First-principles data

Crystal  Space group  System  Method  Remark  Calculated band-gap energy [eV]  measured
Pt₂Te₂ClF₃  P1  -  DD-r2SCANH  -  2.4  -
Bi₄Se₃O₄  Amm2  -1.2% biaxial strain in the (010) plane  DFT-HSE06  -  1.2  -
ScAl3N4  Amm2  at 10 GPa  ωB97X  -  9.2  -
Zn₂BeSSe₂  Imm2  -  DD-PBE0  -  3.2  -
HgMgS₂  R3̄m  -  DD-PBE0  -  2.7  -
Sn₅SSe₂Te₂  R3m  on the lattice of Pb5SSe2Te2  HISS  -  0.6  -
As₂Sb₂S₃Te₃  R3̄m  -  optB88-vdW  -  0.0  -
MgSc2SiN4  I-42m  on the lattice of MgGa2SiN4  DFT-HSE06  -  3.5  -
BiTlLi₂I₄Br₂  P1  -  DD-PBE0  -  3.7  -
SnZn  Pm3̄m  -  DFT-HSE06  -  0.0  -
InZnAgSeS₂  P1  -  DFT-PBEsol  doubtful: it relaxed to a cell whose proportions differ from the given one's by over 8%  0.2  -
NbSrNO₂  I4cm  -1% uniaxial strain along [110]  PBEsol+DMFT  -  2.3  unstrained NbSrNO2 (perovskite, I4/mcm): band gap = 1.8 eV (powder, UV-vis diffuse reflectance spectroscopy)
ZrSe₂ (zirconium diselenide)  R3̄m  +0.75% biaxial strain in the (0001) plane  rev-vdW-DF2  -  0.2  unstrained ZrSe2 (P-3m1): band gap = 1.18 eV
Al₂Ga₄BP₇  R3m  -  DFT-HSE06  -  1.5  -
SnHfO₄  C2/c  +1.5% biaxial strain in the (100) plane  DD-r2SCANH  -  5.6  -
Ni₂Si (dinickel silicide)  Fm3̄m  on the lattice of Ir2Si  DFT-HSE06  -  0.0  unstrained Ni2Si (Pnma): band gap = 0 eV (metallic, no gap)
CrW₂S₄Se₂  P3m1  -  DFT-HSE06  -  1.1  -
B19 PtTi  Pmma  -  r2SCAN+D3(BJ)-ATM+SOC  -  0.0  -
ScYSe₂  R3m  -  r2SCAN+SOC  -  0.0  -
Cs3AuI2  I4/mmm  -  r2SCAN+rVV10  -  3.1  -
Zn₃Pb₂Se₃Te₂  R3m  -  DD-PBE0+SOC  -  0.7  -
PtIrPr  Imma  -  DFT-PBEsol  -  0.0  -
BaSrHgP2  Cmc21  -  PBE0  -  1.6  -
ZnMgCd₄Se₅Te  Cm  -1% biaxial strain in the (001) plane  DFT (LDA)  -  0.5  -
Zn₄MgS₃Te₂  Imm2  -  DD-r2SCANH  -  2.4  -
ZnMgFr₂I₆  P3̄m1  -  SCAN  -  2.5  -
AlWNbTi  P4mm  at 2.5 GPa  DFT-HSE06  -  0.0  -
Ge3P4  P31c  -  DFT-PBEsol  -  0.5  -
PdNi₂S₄  Cmmm  at 12 GPa  optB86b-vdW  -  0.0  -
Ca₂GeI₆  R3̄m  on the lattice of Sr2GeI6  DSH  doubtful: the k-mesh, or the interpolation on it, may be too coarse  3.8  -
AlCrSe₃  Cmc2₁  -  DFT-r2SCAN  -  0.8  -
NiIrCoAl  Pmmm  -  HISS  doubtful: it relaxed to a cell whose proportions differ from the given one's by over 8%  0.0  -